Computed values

PBEsol+U run on ZrSi₂O₆ (space group C222), under 3 GPa pressure finished: cell volume per atom = 16.6 A^3/atom
r2SCAN run on Ga₃PSb₂ (space group Imm2), -3.6% (010) biaxial strain finished: strain energy = 30.31 meV/atom, average of the two in-plane principal stresses (tension taken as positive) = -5.349 GPa
PBE run on MnNiZn₂Te₄ (manganese nickel zinc telluride) (space group Pmm2), +2% (001) biaxial strain (remark: doubtful) finished: unit-cell edge length a = 4.404 Å, b-axis lattice constant = 8.758 Å, c-axis length = 5.951 Å, mass density = 5.461 g/cm3, average nearest-neighbor distance = 2.613 Å, minimum first-shell coordination distance d_min of Zn = 2.676 Å
PBE run on CaPbTe₂ (calcium lead telluride) (space group P4/mmm), +0.8% (001) biaxial strain finished: cell volume per atom = 34.7 A^3/atom
PBE run on AlF3 (space group Pm-3m) finished: B_0 = 122 GPa; vs measured: AlF3 (R-3c): bulk modulus 53.06 GPa (powder, 295 K, diamond-anvil X-ray diffraction)
PBE run on ordered Sc₀.₇₅In₀.₂₅N (space group R-3m), (0001) plane strained biaxially by +1.6%, remaining dimensions unchanged finished: average nearest-neighbor distance = 2.294 Å, minimum first-shell coordination distance d_min of N = 2.273 Å, maximum first-shell bond length around nitrogen = 2.355 Å
EAM (force field) run on fcc Ni finished: Hill shear modulus = 85.31 GPa, Hill-averaged Young's modulus = 221.1 GPa, single-crystal elastic constant C11 = 244.2 GPa, single-crystal elastic constant C12 = 148.8 GPa, single-crystal elastic constant C44 = 125.9 GPa, VRH Poisson's ratio = 0.296; vs measured: shear modulus 76 GPa (typical value), Young's modulus 200 GPa (annealed), C11 247 GPa (fcc), C12 150 GPa (fcc, single crystal), C44 124.2 GPa (fcc), Poisson's ratio 0.31 (fcc, 298 K)
PBEsol run on K3BrI2 (space group P4/mmm) finished: electron effective mass m* = 0.31 mₑ
PBE run on ordered Cd₀.₆Hg₀.₄Te (space group R3m), under 1.5 GPa pressure finished: unit-cell edge length a = 4.636 Å, c-axis length = 56.61 Å, mass density = 6.509 g/cm3, average nearest-neighbor distance = 2.834 Å, minimum first-shell coordination distance d_min of Cd = 2.830 Å, maximum first-shell bond length around cadmium = 2.835 Å
SevenNet-l3i5 (machine-learned potential) run on intermetallic TiTaCoAl₅ (space group P4/mmm) finished: single-crystal elastic constant C44 = 41.16 GPa, VRH Poisson's ratio = 0.399, longitudinal sound speed in the polycrystalline material = 5.274 km/s, speed of sound (shear waves, polycrystal) = 2.159 km/s, θ_D from the mean sound velocity = 293.7 K
PBE+U run on Mn₇SnO₁₂ (manganese tin oxide) (space group R-3) finished: formation energy per atom = -1.90 eV atom⁻¹
PBE run on Ge₂BiSb₃Te₈ (space group Cm), under 1.5 GPa pressure finished: unit-cell edge length a = 26.42 Å, b-axis lattice constant = 4.246 Å, c-axis length = 7.477 Å, mass density = 6.927 g/cm3, average nearest-neighbor distance = 2.975 Å, minimum first-shell coordination distance d_min of Bi = 3.049 Å
PET-OMAD-S (machine-learned potential) run on WMoSrBaO₈ (space group I-4) finished: cell volume per atom = 15.4 A^3/atom
MS2 run on cubic HfO₂ (remark: doubtful: it includes the strain energy of another functional's geometry) finished: formation energy per atom = -3.64 eV atom⁻¹; vs measured: HfO2 (phase not stated): formation enthalpy -273.6 kcal/mol (298.15 K, combustion calorimetry)
rev-vdW-DF2 run on hcp Si finished: cell volume per atom = 14.7 A^3/atom; vs measured: Si (Fd-3m): volume 20.02 Å³/atom (298 K, diffraction)
LDA run on ordered In₀.₅Al₀.₅Sb (space group P3m1), [11-20] axis strained uniaxially by -1% (remark: without LO-TO splitting) finished: highest optical phonon frequency at Γ = 313 cm-1